We ran DFT (PBEsol) on B2 NiAl (No. 221) (+1.6% biaxial (110) strain at constant perpendicular cell length) (remark: without LO-TO splitting) and found that its top optical phonon is 295 cm-1.
We ran DFT (PBE) on YTaO4 (No. 115) (at 3 gigapascals) and found that its lattice constant a is 3.574 Å, its lattice constant c is 5.388 Å, its density is 8.055 g/cm³, its mean distance to the nearest neighbour is 2.101 Å, its shortest distance from O to its first shell of neighbours is 2.024 Å and its longest distance from O to its first shell of neighbours is 2.576 Å. In experiments on YTaO4 (phase not stated) at ambient pressure, the density is 7.5 g/cm³ (Nb-activated phosphor).
We ran r2SCAN meta-GGA on Ga2AlPSb2 (P3m1) (+1.5% biaxial strain in the (0001) plane) and found that its density of states within about 0.2 eV of the Fermi level is 0.034 states/eV per atom, its energy relative to the unstrained cell is 4.600 meV/atom and its mean in-plane stress, positive in tension is 1.870 GPa.
When Cd2ZnSe3 (P3m1) (-0.75% biaxial strain in the (11-20) plane) is calculated with DFT (PBEsol), the mean electron mass is 0.06 m_e.
We ran r2SCAN meta-GGA on Zr2InS3 (P-3m1) (at 1 GPa) and found that its density of states within about 0.2 eV of the Fermi level is 0.444 states/eV per atom.
We ran PBE+D3(BJ) on NbWMoS6 (No. 8) and found that its lattice constant a is 11.89 Å, its lattice constant b is 3.211 Å, its lattice constant c is 9.470 Å, its density is 5.961 g/cm³, its mean distance to the nearest neighbour is 2.407 Å and its β of the conventional cell is 119.4 °.
When Pb2HgSn2Te5 (P4mm) (-1% biaxial strain in the (001) plane) is calculated with DFT (PBEsol) (remark: doubtful: the k-mesh, or the interpolation on it, may be too coarse), the density of states within about 0.2 eV of the Fermi level is 0.299 states/eV per atom, the energy relative to the unstrained cell is 2.180 meV/atom and the mean in-plane stress, positive in tension is -1.106 GPa.
We ran r2SCAN meta-GGA on NiAs-type NiBi (P63/mmc) (+2% uniaxial strain along [0001]) and found that its mean transverse strain is -0.739 %.
When Co2CuAl2 (No. 166) is calculated with EAM (force field), the shear modulus (Hill average) is 36.95 GPa, the Young's modulus (Hill average) is 97.42 GPa, the elastic constant C11 is 139.4 GPa, the elastic constant C12 is 62.36 GPa, the elastic constant C13 is 57.83 GPa and the elastic constant C33 is 170.9 GPa.
When ordered Si0.5Ge0.5 (No. 44) ((001)-plane biaxial strain: +2%) is calculated with DFT (PBE), the longest distance from Si to its first shell of neighbours is 2.483 Å and the strain normal to the (001) plane is -0.796 %.
When SiO2 (No. 33) ((001)-plane biaxial strain: -3%) is calculated with HSE06@PBE, the calculated band gap is 7.54 eV. In experiments on unstrained SiO2 (amorphous, fused silica), the band gap is 8.9 eV.
When naquite (FeSi) (-4.5% axial strain in the [111] direction) is calculated with vdW-DF2, the energy relative to the unstrained cell is 26.69 meV/atom and the uniaxial stress, positive in tension is -16.26 GPa.
We ran SevenNet-0 (machine-learned potential) on La2ScGaO6 (No. 187) and found that its volume is 14.9 Å³/atom.
When Co4Cu3 (P3m1) is calculated with DFT (PBEsol), the lattice constant a is 2.470 Å, the lattice constant c is 28.57 Å, the density is 9.381 g/cm³, the mean distance to the nearest neighbour is 2.433 Å, the shortest distance from Cu to its first shell of neighbours is 2.470 Å and the longest distance from Cu to its first shell of neighbours is 2.539 Å.
We ran DFT (PBE) on NiS (No. 131) (remark: without LO-TO splitting) and found that its top optical phonon is 399 cm-1. In the lab, NiS (R3m) shows a highest zone-centre phonon of 370 cm⁻¹ (Raman).
We ran DFT (PBE) on ScGaO3 (No. 8) ((010)-plane biaxial strain: -0.8%) and found that its mean electron mass is 0.40 m_e.